Simulation summary

[GW (G0W0@PBE)] fluorite CdF2: theoretical minimum direct energy gap = 6.162 eV; vs expt.: smallest direct gap 8.4 eV
[GFN1-xTB (tight binding)] 2H-Si, +2.4% axial strain along [11-20] at fixed cross-section: theoretical minimum direct energy gap = 0.780 eV; vs expt.: unstrained Si (Fd-3m): smallest direct gap 3.4 eV (298 K, at Γ)
[PBE0@PBE] KF (Fm-3m), +3% biaxial strain in the (001) plane, other dimensions held: theoretical minimum direct energy gap = 8.846 eV; vs expt.: unstrained KF (Fm-3m): band gap 10.5 eV
[r2SCAN] zinc blende BAs, -1.5% [110] uniaxial strain: theoretical minimum direct energy gap = 3.200 eV; vs expt.: unstrained BAs (F-43m): smallest direct gap 4.12 eV (298 K, ellipsometry)
[r2SCAN] TiNiSi (F-43m), at 15 GPa: theoretical minimum direct energy gap = 1.532 eV
[HSE06@PBE] ordered Ge0.5Si0.5C (P-4m2): theoretical minimum direct energy gap = 2.648 eV
[HSE06@PBE] chalcopyrite-type NaPN2, (001) in-plane biaxial strain of +1.5%: theoretical minimum direct energy gap = 6.266 eV
[WC] Ba2PCl (R-3m): theoretical minimum direct energy gap = 1.020 eV
[HSE06@PBE] beta-Li3Sb, -1% [111] uniaxial strain: theoretical minimum direct energy gap = 3.055 eV; vs expt.: Li3Sb (Fm-3m): smallest direct gap 3.1 eV (film, optical)
[GW (G0W0@LDA)] NaCl-type SrS, external pressure of 8 GPa: theoretical minimum direct energy gap = 4.199 eV; vs expt.: SrS (NaCl structure, Fm-3m) at ambient pressure: smallest direct gap 4.83 eV (2 K, at X)
[HSE03] ScAlN2 (P-4m2), -1% biaxial strain in the (001) plane: theoretical minimum direct energy gap = 4.036 eV
[PBEsol0] RbICl2 (R-3m): theoretical minimum direct energy gap = 4.119 eV